Simulation summary

PBE0 gives Sn3STe2 (space group P-3m1) (remark: doubtful: the step to a band edge, which was taken from another method's bands, may not hold here) a computed direct band gap of 0.356 eV.
GGA-PBEsol predicts that AlC2N (space group Pmm2) has a heat of formation of 0.3 eV atom⁻¹.
When AgGaTe2 (I-42d) is measured, the bulk modulus is 41.2 GPa (by x-ray diffraction under pressure, on a powder). GGA-PBEsol predicts that chalcopyrite silver gallium telluride has a compression modulus of 49 GPa.
PBEsol+D3(BJ) gives In2Al2As3Sb (space group Pm) a conduction-band effective mass of 0.05 m_0.
GGA-PBE predicts that vanadium(V) oxide (space group Pmm2) has a near-Fermi-level density of states (DOS, window half-width ≈ 0.4 eV) of 0.149 states/eV per atom.
GGA-PBE gives Hf2AgCd (space group P4mm) (+1.5% biaxial strain in the (001) plane) a near-Fermi-level density of states (DOS, window half-width ≈ 0.2 eV) of 0.324 states/eV per atom, a mean carrier speed at the Fermi energy of 5.322 10⁵ m/s, a strain energy per atom of 2.254 meV/atom and an average in-plane stress (σxx + σyy)/2 (tensile > 0) of 1.244 GPa.
GGA-PBEsol predicts that Li2CuBi (space group Fm-3m) (under an applied pressure of 12 GPa) has a lattice parameter a of 6.038 Å, a volumetric mass density of 8.642 g/cc, a mean NN distance of 2.615 Å, a shortest Li–X distance (X in the first shell) of 2.615 Å, a first-shell Li bond distance (max.) of 2.615 Å and a ΔV/V of -16.25 %.
LDA predicts that wurtzite indium arsenide (-1.5% isotropic strain within the (0001) plane) has a strain energy per atom of 5.195 meV/atom and an average in-plane stress (σxx + σyy)/2 (tensile > 0) of -1.985 GPa.
GGA-PBE predicts that KCuBrI (space group R3m) (at 1.5 GPa) (remark: doubtful) has a unit-cell parameter c of 21.59 Å.
SevenNet-l3i5 (machine-learned potential) gives VCrSe2 (space group C2/m) (+2% isotropic strain within the (001) plane) (remark: doubtful) a V/N of 19 Å3/atom.
GGA-PBE gives PdPtSbBi (space group P3m1) (shear strain of +1.8% between the [11-20] and [0001] directions) a mean NN distance of 2.786 Å, a shortest Bi–X distance (X in the first shell) of 2.850 Å and a first-shell Bi bond distance (max.) of 2.877 Å.
In experiments on AlN (wurtzite, P63mc), the transverse speed of sound is 6333 m/s and the Debye temperature is 680 °C. GGA-PBEsol gives layered hexagonal aluminum nitride a speed of sound (shear waves, polycrystal) of 5.978 km s⁻¹ and a θD from elastic constants of 925.3 K.
Measurements on SiO2 (amorphous) find an electron mass of 0.5 m_e (film, tunnelling effective mass, thermally grown thin oxide, Fowler-Nordheim tunnelling). GGA-PBEsol gives SiO2 (space group P6222) (-3% biaxial strain in the (10-10) plane) a conduction-band effective mass of 0.53 m_0.
GGA-PBE gives hafnium titanate (space group C2/m) a computed direct band gap of 3.035 eV.
PBEsol+D3(BJ) predicts that MgSb2O6 (space group P-421m) (remark: doubtful: it includes the strain energy of another functional's geometry) has a ΔE vs. P42/mnm order of 137.0 meV/atom.
HSE06@PBE gives tantalum(V) nitride (space group Cmcm) (-2% isotropic strain within the (001) plane) a computed bandgap energy of 2.3 eV.
HSE06@PBE gives AlBN2 (space group R3m) (+1% strain along the [0001] axis, no transverse cell relaxation) a computed bandgap energy of 4.4 eV.
HSE06@PBE gives HgZn3S4 (space group Pm) (under an applied pressure of 4.5 GPa) a computed direct band gap of 2.422 eV.
rev-vdW-DF2 gives alpha-molybdenum ditelluride ([11-20] axis strained uniaxially by +0.5%) a strain energy per atom of 0.213 meV/atom and a uniaxial stress σ (positive in tension) of 0.535 GPa.
PBE+D3(BJ) predicts that SnHfS4 (space group P-3m1) (on the lattice of SnPtS4) has a conduction-band effective mass of 0.44 m_0.
TPSS gives FePtNi6 (space group Pmm2) (-1.5% biaxial strain in the (001) plane) a total magnetic moment per atom of 0.9 μB per atom.
PET-OMat-S (machine-learned potential) predicts that barium hydride fluoride (space group F-43m) has a lowest zone-center optical phonon frequency (negative if imaginary) of 174.3 cm-1.
PBE+D3(BJ) gives PSe (space group P-3m1) (+2.25% uniaxial strain along [11-20]) a lattice parameter a of 3.592 Å, a unit-cell parameter c of 20.57 Å, a volumetric mass density of 4.702 g/cc, a mean NN distance of 2.498 Å, a shortest P–X distance (X in the first shell) of 2.342 Å and a first-shell P bond distance (max.) of 2.666 Å.
In the lab, Fe3Al (Fm-3m) at ambient pressure shows a = 5.79 Å (295 K, room-temperature experimental value quoted from earlier work). In the lab, Fe3Al (DO3, Fm-3m) at ambient pressure shows a density of 6720 kg/m³ (nominal Fe3Al, alloy listed with about 2.5 wt% Cr and 1 wt% Nb). GGA-PBEsol predicts that triiron aluminide (space group Fm-3m) (under an applied pressure of 2.5 GPa) has a lattice parameter a of 5.637 Å, a volumetric mass density of 7.211 g/cc, a mean NN distance of 2.441 Å, a shortest Al–X distance (X in the first shell) of 2.441 Å, a first-shell Al bond distance (max.) of 2.441 Å and a ΔV/V of -1.272 %.